Calculated properties

DFT (PBE) gives Br3Cl6Cr2Cs3 (R3m, no. 160) a V/N of 33 Å³ per atom. Experimentally, LiO4V2 (Fd-3m) has a volume of 10.00 Å³/atom (295 K, diffraction). r²SCAN+U gives LiO4V2 (Cm, no. 8) a V/N of 10 Å³ per atom. r2SCAN meta-GGA predicts that BiO3Rh (Pnma, no. 62) has a V/N of 12 Å³ per atom. r²SCAN+U+rVV10 gives Cl3OW (C2, no. 5) a V/N of 25 Å³ per atom. r2SCAN meta-GGA predicts that BaRh3B2 (P6/mmm) has a V/N of 14 Å³ per atom. Measurements on KCuO2 (Cmcm) find a volume of 17.39 Å³/atom (diffraction). r²SCAN+rVV10 gives KCuO2 (Cmcm) a V/N of 17 Å³ per atom. r²SCAN+rVV10 predicts that AgHgSbSe2S (Cmc21) has a V/N of 26 Å³ per atom. r2SCAN meta-GGA predicts that As2Ba2Hg2MnO2 (I4/mmm, no. 139) has a V/N of 21 Å³ per atom. DFT (PBE) predicts that Be2Ir3Lu (P6/mmm, no. 191) has a V/N of 14 Å³ per atom. DFT (PBE) gives Br3RhTe6 (R-3, no. 148) a V/N of 34 Å³ per atom. r²SCAN+U predicts that Cs3NiO6 (P-1, no. 2) has a V/N of 23 Å³ per atom. r²SCAN+U predicts that F3LiMn3O2 (C2, no. 5) has a V/N of 12 Å³ per atom.